According to evGW0@PBEsol, LaYCN2O2 (P3m1) has a computed band gap of 5.6 eV.

According to LAK, HfW3B4 (Pmm2) has a computed band gap of 0.0 eV.

At the r²SCAN level, CdAlPSe (R3m) shows a computed band gap of 2.0 eV.

At the LDA level, Mg3CdO4 (P3m1) (on the lattice of Mg3ZnO4) shows a computed band gap of 1.2 eV.

According to PBEsol, ordered SrCaMgAs0.5P1.5 (Cm) (+1.5% shear, axes [001] and [010]) has a computed band gap of 0.9 eV.

At the HSE06 level, SrNiSi2 (C2/m) shows a computed band gap of 0.0 eV.

At the DD-r2SCANH level, ordered K0.25Rb0.75ClF (Amm2) shows a computed band gap of 6.9 eV.

At the r2SCANh level, Ca6Ge2O (Fm-3m) shows a computed band gap of 1.0 eV.

At the HSE06 level, Zr3Pt2LiZn3 (P-62m) (on the lattice of Zr3Pt2PdZn3) shows a computed band gap of 0.0 eV.

At the DD-RSH-CAM level, Pt2IBr3 (P1) (-3% biaxial strain in the (001) plane, other dimensions held) shows a computed band gap of 2.7 eV.

According to r2SCAN0, CsICl2 (R-3m) has a computed band gap of 4.4 eV.

According to HSE06, NaLiCdTiO4 (I-4) (+1.5% biaxial strain in the (001) plane) has a computed band gap of 4.4 eV.

According to PBE0+SOC, Ba3MoO6 (C2/m) has a computed band gap of 4.1 eV.

According to LDA, Mg2ZnO3 (Immm) has a computed band gap of 3.1 eV.

According to r²SCAN, Hf5Pd3 (P4/mmm) has a computed band gap of 0.0 eV.

According to PBEsol0, Cs4CuAg3Po4 (I-42m) has a computed band gap of 1.5 eV.

According to LDA, ZnTe (F-43m) has a computed band gap of 1.3 eV. Experimentally, it has a band gap of 2.26 eV (298 K).

At the r2SCANh level, C6H4ClNO2 (P1) (at 3 GPa) shows a computed band gap of 3.8 eV.

According to DD-RSH-CAM, Zr3SeS5 (R3) (+1% (0001) biaxial strain) has a computed band gap of 2.0 eV.

At the SCAN+rVV10 level, Cu3Au-type Ni3Sn shows a computed band gap of 0.0 eV. Experimentally, Ni3Sn (P63/mmc) has a band gap of 0 eV (metallic, no gap).

At the HISS level, MgTiF6 (Fm-3m) shows a computed band gap of 7.9 eV.

At the B1WC level, BaSrZnP2 (Cmc21) shows a computed band gap of 1.4 eV.

According to HSE12, Cs2SrPbBi2 (P-4m2) has a computed band gap of 0.0 eV.

At the HSE12s level, L10 FePt (+2% [100] uniaxial strain) shows a computed band gap of 0.0 eV.

At the r2SCAN-L level, Y2NiAg (Amm2) (+6.75% shear, axes [001] and [100]) shows a computed band gap of 0.0 eV.

At the optB86b-vdW level, SrO2 (I4/mmm) shows a computed band gap of 3.0 eV.

According to GW (G0W0@r2SCAN), GaBP2 (R3m) (+2% (0001) biaxial strain) has a computed band gap of 1.5 eV.

At the LDA level, CdMnS2 (Pmm2) (remark: not the ground state) shows a computed band gap of 0.2 eV. Experimentally, Mn0.5Cd0.5S (alloy) has an optical gap of 2.24 eV (powder, direct-gap plot, (αhν)^2, diffuse reflectance Tauc plot).

At the HSE06 level, CaO (P63/mmc) shows a computed band gap of 4.4 eV. When CaO (Fm-3m) is measured, the band gap is 7.0 eV.

At the HSE06 level, NbTi2AlB (P4/mmm) (fixed HfTi2AlB cell) shows a computed band gap of 0.0 eV.

According to HSE06+D3(BJ), WMo2S2Se4 (Cm) (uniaxially strained by +2.4% along [010], zero transverse strain) has a computed band gap of 1.3 eV.

At the PBEsol level, YCuMnGe2 (I-4m2) (uniaxially strained by +1.5% along [110], zero transverse strain) shows a computed band gap of 0.0 eV.